ZnAg2Cl4 (space group I-4, tetragonal) | GGA-PBEsol (remark: without LO-TO splitting) | highest optical phonon frequency at Γ: 282 cm^-1
Cs2SiGeH6 (space group Pm) | MACE-MPA-0+D3(BJ) (machine-learned potential) (remark: doubtful: it relaxed to a cell whose proportions differ from the given one's by over 8%; without LO-TO splitting) | highest optical phonon frequency at Γ: 1863 cm^-1
Cd3Sn3S4Se2 (space group P3m1) | PET-OMat-S (machine-learned potential) (remark: without LO-TO splitting) | highest optical phonon frequency at Γ: 228 cm^-1
GaB2As2Sb (space group Imm2, orthorhombic) | PET-OMAD-S (machine-learned potential) (remark: without LO-TO splitting) | highest optical phonon frequency at Γ: 637 cm^-1
Ca2SnO4 (space group Pbam), +1.5% biaxial strain in the (001) plane | r²SCAN (remark: without LO-TO splitting) | highest optical phonon frequency at Γ: 609 cm^-1
Mg2BaSeS2 (space group Immm, orthorhombic), ε_[001] = -1.5%, uniaxial | r²SCAN (remark: without LO-TO splitting) | highest optical phonon frequency at Γ: 314 cm^-1
Ta2YLuO8 (space group P2, monoclinic) | MACE-MPA-0+D3(BJ) (machine-learned potential) (remark: without LO-TO splitting) | highest optical phonon frequency at Γ: 792 cm^-1
TiZrTe4 (space group P2/m, monoclinic), ε_[001] = -1%, uniaxial | HSE06+D3(BJ) (remark: without LO-TO splitting) | highest optical phonon frequency at Γ: 286 cm^-1
TaZrSeTe3 (space group P3m1, trigonal), +1% isotropic strain within the (0001) plane | HSE06+D3(BJ) (remark: without LO-TO splitting) | highest optical phonon frequency at Γ: 272 cm^-1
AgBr (silver bromide) (space group P42/mnm, tetragonal) | GGA-PBEsol (remark: without LO-TO splitting) | highest optical phonon frequency at Γ: 154 cm^-1; vs measured: AgBr (Fm-3m): highest zone-centre phonon 79 cm⁻¹ (290 K, far-infrared reflection)
Sb2S2Se (space group R-3m, rhombohedral), -2.25% isotropic strain within the (0001) plane | rVV10 (remark: without LO-TO splitting) | highest optical phonon frequency at Γ: 273 cm^-1
RhNa2 (space group Fm-3m, cubic), external pressure of 3 GPa | GGA-PBEsol (remark: doubtful; without LO-TO splitting) | highest optical phonon frequency at Γ: 196 cm^-1